Simulation summary

Task: estimate the r2SCAN+D4 result for H₅Se₈Ti₃ (space group P1̄, #2) (remark: the magnetic order is undecided).
Answer: net moment 0.1 μB/atom

Task: estimate the DFT-r2SCAN result for FeMnSi (space group P3̄m1, #164).
Answer: density 6.57 g/cm³, cohesive energy 4.45 eV/atom and states at Fermi level 0.447 per eV per atom

Q: What does DFT-r2SCAN give for Li2HgSiTe4 (space group I-42m)?
A: The net moment is 0.0 μB/atom.

Q: What does r2SCAN+rVV10 give for CdNaSb (space group Pnma, #62)?
A: The volume is 26 Å³/atom.

Q: What does r2SCAN, of the electrons alone, at long wavelengths give for NaO₆RbTa₂ (space group R3m, #160)?
A: The refractive index is 2.179 and the birefringence is 0.025.

In the lab, FeSe2 (Pnnm) shows a volume of 16.58 Å³/atom (diffraction).
Task: estimate the r2SCAN+rVV10 result for FeSe2 (space group Pa-3).
Answer: volume 16 Å³/atom

Task: estimate the DFT-r2SCAN result for ScRh2In (space group P4/mmm).
Answer: phonon-limited resistivity at 300 K 16 μΩ cm

Task: estimate the DFT-PBEsol result for Er₄HgPb₄S₁₁ (space group C2/m, #12) (remark: 4f moments left out).
Answer: net moment 0.0 μB/atom

Task: estimate the DFT-PBEsol result for Hf6PbSn (space group Pm-3).
Answer: calculated band gap 0.0 eV

Q: What does r2SCAN+rVV10 give for Ba₂CaSb₂ (space group P3̄m1, #164) (remark: without LO-TO splitting)?
A: The top optical phonon is 134 cm-1.

Task: estimate the DFT-r2SCAN result for NiAs-type CoSb (space group P63/mmc).
Answer: plasma energy in r2SCAN 5.56 eV, resistivity at 300 K of a square wire 8 nm wide in r2SCAN 17.9 μΩ cm, phonon-limited resistivity at 77 K by Ziman's formula in r2SCAN 1.61 μΩ cm, rise of the phonon-limited resistivity with temperature at 300 K in r2SCAN 0.36 % per K, Drude lifetime of the electrons at 300 K in r2SCAN 15.6 fs and ratio of the highest to the lowest resistivity by direction 1.90

Task: estimate the r2SCAN+rVV10, averaged at 300 K result for LiNSn (space group R3̄m, #166).
Answer: mean hole mass 1.34 mₑ

Q: What does DFT-r2SCAN give for Ba2NiCu (space group P63/mmc)?
A: The calculated band gap is 0.0 eV.

Q: What does DFT-r2SCAN give for BBaO₄Sm (space group P6̄m2, #187) (remark: 4f moments left out)?
A: The net moment is 0.0 μB/atom.

Q: What does DFT-HSE06 give for FH₇Mg₄ (space group Cm, #8)?
A: The volume is 16 Å³/atom.

Q: What does DFT-r2SCAN give for AuCs₃Te₂ (space group R3̄c, #167)?
A: The net moment is 0.0 μB/atom.

Task: estimate the DFT-r2SCAN result for the (331) surface of Ho2Zr2O7 (space group Fd-3m).
Answer: surface energy 1.2 J/m2

Q: What does a calculation of effective masses (r2SCAN on HSE06's structure, without spin-orbit coupling) give for Ba2CdWO6 (space group R3)?
A: The mean hole mass in r2SCAN is 6.13 mₑ, the density-of-states mass of the electrons is 1.71 mₑ, the electron mass in the lightest direction is 0.88 mₑ, the electron mass in the heaviest direction is 11.98 mₑ, the electrons' distance to the next band at their edge is 1.03 eV and the density-of-states mass of the holes is 17.19 mₑ.

Q: What does DFT-r2SCAN give for BaF₄O₂U (space group P1̄, #2)?
A: The volume is 15 Å³/atom.

Q: What does r2SCAN+U give for F₅Li₂U (space group Cmmm, #65)?
A: The volume is 11 Å³/atom.

Task: estimate the DFT-r2SCAN result for LiPSn (space group P6₃mc, #186).
Answer: density 3.84 g/cm³, energy above competing phases 45 meV/atom and cohesive energy 3.10 eV/atom

Task: estimate the DFT-r2SCAN result for Li₂N₃NaO₉ (space group C2/c, #15).
Answer: calculated band gap 3.6 eV

Task: estimate the r2SCAN+rVV10 result for bismuth trichloride (space group R3̄, #148).
Answer: net moment 0.0 μB/atom

Task: estimate the PBEsol, quasi-harmonic to first order result for Al₆Au₂Ba₂Si₃ (space group I4mm, #107).
Answer: mean linear thermal expansion from 300 to 1000 K by PBEsol 14.5 10⁻⁶/K, mean linear thermal expansion at 300 K by PBEsol 13.6 10⁻⁶/K, mean Grüneisen parameter at 300 K by PBEsol 1.63 and thermal pressure coefficient at 300 K by PBEsol 3.09 MPa/K

Q: What does optB86b-vdW give for PbTi4Cl4 (space group P-3m1)?
A: The volume is 21 Å³/atom.

Task: estimate the r2SCAN+rVV10 result for CaNaS₄Ta (space group Pnma, #62).
Answer: energy above competing phases 25 meV/atom

Q: What does DFT-r2SCAN give for Au₃LiO₂ (space group Ibam, #72)?
A: The least direct gap in r2SCAN, from whose bands the model starts is 0.86 eV.

Task: estimate the DFT-r2SCAN result for AlP₂RbZn (space group Cccm, #66).
Answer: ratio of the lattice thermal conductivity in r2SCAN at 300 K in the best direction to that in the worst 2.8, lattice thermal conductivity in r2SCAN at 300 K in the worst direction 1.19 W/(m K), mean width of the phonons, as a share of their frequency, in r2SCAN at 300 K 2.5 %, lattice thermal conductivity in its best direction at 300 K by the Boltzmann equation in r2SCAN 3.37 W/(m K), free path beyond which half of the heat is carried at 300 K by the Boltzmann equation in r2SCAN 11.9 nm and mean lattice thermal conductivity with one isotope of each element at 300 K by the Boltzmann equation in r2SCAN 2.37 W/(m K)

Task: estimate the r2SCAN, from the optical spectrum result for Br₂Cu₂O₄Sr₃ (space group I4/mmm, #139).
Answer: plasma energy of the free electrons 2.96 eV

Q: What does GW (G0W0 from r2SCAN) give for KPS₂Y₂ (space group P3̄m1, #164)?
A: The calculated band gap is 1.9 eV.

Q: What does DFT-r2SCAN give for O₆SbTlW (space group Ima2, #46)?
A: The energy of formation is -1.8 eV/atom.

Task: estimate the DFT-HSE06 result for delafossite AgRhO2 (space group R-3m).
Answer: calculated least direct gap 2.45 eV